{"compound": "ilmenite-type KSbO3", "method": "r2SCAN, of the electrons alone, at long wavelengths", "real part of the refractive index": 1.739, "n_max − n_min": 0.166}
{"compound": "BaS2O3", "space_group": "Pnma", "method": "HSE06", "computed smallest valence-to-conduction band separation at the same k-point [eV]": 4.98, "calculated density [g/cm3]": 4.00, "E_hull (compound itself excluded from the hull) [meV per atom]": 112}
{"compound": "TlC2O2", "space_group": "P-1", "method": "r2SCAN+rVV10", "computed band gap [eV]": 2.0}
{"compound": "CaIn2P2", "space_group": "R-3m", "method": "r2SCAN", "average volume per atom [A^3/atom]": 25, "lab value": "CaIn2P2 (P63/mmc): volume 24.39 Å³/atom (90 K, diffraction)"}
{"compound": "SbIO6", "space_group": "R-3", "method": "r2SCAN+rVV10", "average volume per atom [A^3/atom]": 11}
{"compound": "CaTeF6", "space_group": "P1", "system": "gap: HSE06, wavelength: 589, thickness: 500", "method": "r2SCAN+rVV10 with independent particles and HSE06's gap", "spread of the absorption onset energy E_onset between polarisations [eV]": 0.12, "α(589 nm) [per μm]": 0.00, "theoretical maximum solar cell efficiency for a film 500 nm thick [%]": 0.0, "ion-clamped dielectric constant within the independent-particle approximation (IPA)": 2.54, "ν_d": 48.8}
{"compound": "BaPbW2O8", "space_group": "I-4", "system": "temperature: 300", "method": "r2SCAN", "lattice thermal conductivity along the most conductive direction at room temperature (BTE, r2SCAN) [W/(m·K)]": 0.78, "isotopically pure average lattice thermal conductivity at room temperature (r2SCAN, BTE) [W/(m·K)]": 0.77, "four-phonon contribution to the total scattering rate of heat-carrying phonons at room temperature (BTE, r2SCAN) [%]": 25, "phonon mean free path at which the normalized cumulative κ_L reaches 0.5 (BTE with r2SCAN, T = 300 K) [nm]": 1.4}
{"compound": "calcium-intercalated graphite (CaC6)", "method": "r2SCAN", "net magnetic moment μ [μB/atom]": 0.0}
{"compound": "Ba2ZrTiO6", "space_group": "Amm2", "method": "r2SCAN", "ε_∞ (r2SCAN)": 4.70}
{"compound": "Th2HfSi2", "space_group": "P4/mbm", "method": "r2SCAN", "net magnetic moment μ [μB/atom]": 0.0}
{"compound": "Li3Pd", "space_group": "Fm-3m", "method": "r2SCAN", "heat of formation [eV/atom]": -0.3}
{"compound": "CaCd2Sb2", "space_group": "P63/mmc", "method": "r2SCAN+rVV10", "computed band gap [eV]": 0.3}
{"compound": "LiAlH4", "space_group": "P2_1/c", "method": "HSE06", "computed band gap [eV]": 4.7}
{"compound": "Cs2HgCl4", "space_group": "Pnma", "method": "r2SCAN+rVV10", "average volume per atom [A^3/atom]": 34, "lab value": "volume 35.14 Å³/atom (diffraction)"}
{"compound": "Na4GaGe", "space_group": "P4/nmm", "method": "r2SCAN", "calculated density [g/cm3]": 2.18, "E_hull (compound itself excluded from the hull) [meV per atom]": 83, "density of states at the Fermi level [per eV per atom]": 0.29}
{"compound": "SrCa2Au5", "space_group": "Amm2", "method": "r2SCAN", "net magnetic moment μ [μB/atom]": 0.0}
{"compound": "Sr4SnTe5", "space_group": "Imm2", "system": "gap: HSE06, wavelength: 589, thickness: 500", "method": "an independent-particle absorption spectrum with spin-orbit coupling (r2SCAN, with HSE06's shift)", "computed blueshift of the optical absorption onset from the electronic band gap, spin–orbit effects included [eV]": 0.05, "index of refraction at λ = 589 nm with spin–orbit interaction": 3.34, "optical birefringence at λ = 589 nm with spin-orbit interaction": 0.767}
{"compound": "CsCl-type NiBe", "method": "r2SCAN", "calculated density [g/cm3]": 6.48, "atomisation energy per atom [eV/atom]": 4.69, "density of states at the Fermi level [per eV per atom]": 0.535, "lab value": "density 6.252 g/cm³ (X-ray density)"}
{"compound": "GaIBr4Cl4", "space_group": "P1", "method": "rev-vdW-DF2", "average volume per atom [A^3/atom]": 33}
{"compound": "Na2TaNbO6", "space_group": "R3", "method": "r2SCAN+rVV10", "heat of formation [eV/atom]": -2.9}
{"compound": "AgCrGeS4", "space_group": "P2/m", "system": "transition: Néel", "method": "r2SCAN fit to orders", "molecular-field Néel point (fit to ordered spin states) [K]": 146, "Weiss temperature θ from a fit to spin-configuration energies [K]": -129, "magnon band width W_mag (fit to spin configurations) [meV]": 27, "magnon speed from a fit to the energies of magnetic configurations [km s⁻¹]": 21.7}
{"compound": "CaN8", "space_group": "I4/mmm", "method": "r2SCAN", "computed band gap [eV]": 0.0}
{"compound": "ordered In2Te0.5Se2.5", "space_group": "P1", "method": "r2SCAN+rVV10", "m_h* along the heaviest direction [m0]": 4.15, "VB1–VB2 splitting at the VBM [eV]": 0.07, "minimum CB to CB+1 separation ΔE_min around the CBM [eV]": 0.66, "minimum splitting between the top two valence bands near the VBM [eV]": 0.02}
{"compound": "Na3YF6", "space_group": "R3", "method": "LDA", "calculated density [g/cm3]": 3.34}